DFT results

Hg4SSe2Te [I-42m] / DFT-HSE06 / cell volume per atom 30 Å³/atom
wurtzite cadmium sulphide [P6<sub>3</sub>mc, no. 186], +0.5% biaxial strain in the (11-20) plane / DFT-r2SCAN / cell volume per atom 26 Å³/atom; vs observed: unstrained CdS (P63mc): volume 25.12 Å³/atom (diffraction)
cubic lead aluminum tantalum oxide Pb<sub>2</sub>AlTaO<sub>6</sub> [Fm-3m, no. 225], -2% biaxial strain in the (001) plane / DFT-PBEsol / cell volume per atom 12 Å³/atom
hexagonal Ta<sub>4</sub>Mo<sub>3</sub> intermetallic [P6/mmm, no. 191] / rVV10 / cell volume per atom 18 Å³/atom